{"compound": "cubic Laves phase ZrMo2", "method": "DFT (PBEsol)", "enthalpy of formation [eV/atom]": -0.1, "expt.": "formation enthalpy -17.4 kJ/mol (powder, high-temperature direct synthesis calorimetry)"}
{"compound": "CaBGeH", "space_group": "P3m1", "method": "PET-OMAD-S (machine-learned potential)", "enthalpy of formation [eV/atom]": -0.4}
{"compound": "In2PN", "space_group": "R3m", "method": "PET-OMAD-S (machine-learned potential)", "enthalpy of formation [eV/atom]": 0.1}
{"compound": "rock-salt HfN", "space_group": "Fm-3m", "method": "DFT (PBE)", "enthalpy of formation [eV/atom]": -1.8, "expt.": "formation enthalpy -1.91 eV/atom (B1, 298 K)"}
{"compound": "HfTaTi2N4", "space_group": "I-4m2", "method": "PET-MAD-S 1.6 (machine-learned potential)", "enthalpy of formation [eV/atom]": -1.7}
{"compound": "TiCuAl", "space_group": "F-43m", "method": "SevenNet-0 (machine-learned potential)", "enthalpy of formation [eV/atom]": -0.2}
{"compound": "Cd2ZnSeTe2", "space_group": "I-4m2", "method": "DFT (PBEsol)", "enthalpy of formation [eV/atom]": -0.4}
{"compound": "ZrCO4", "space_group": "I41/amd", "method": "DFT (PBEsol)", "enthalpy of formation [eV/atom]": -2.4}